Calculated properties

r²SCAN gives Mo4V2C3 in P31m a formation energy of -0.30 eV per atom.
r2SCAN+D3(BJ) gives Hf2SnSTe3Se2 in P1 a formation energy of -0.93 eV per atom.
PBEsol predicts that Na2Li2Zn2Se3S in Cm (remark: doubtful) has a mean electronic relative permittivity of 5.537 and a long-wavelength refractive index (mean over directions) of 2.353.
PET-OMAD-S (machine-learned potential) gives intermetallic BaMg4Ga2Al in P4/mmm a formation energy of -0.17 eV per atom.
LDA predicts that zirconium gallium oxide (Zr2GaO) in Cm has a density of states within about 0.4 eV of the Fermi level of 0.664 states/eV per atom.
r²SCAN gives Hg2CdZnO4 in I-42m (remark: without LO-TO splitting) a highest zone-center phonon frequency of 498 cm⁻¹.
r²SCAN gives vanadium boride (V2B3) in Cmcm (-2% (001) biaxial strain) a volume of 8.0 Å³ per atom. In experiments on unstrained V2B3 (Cmcm), the volume is 8.41 Å³/atom (diffraction).
r²SCAN gives Ca10MgCd in I4/mmm a lowest optical phonon at the zone centre (negative if imaginary) of 51.11 cm⁻¹.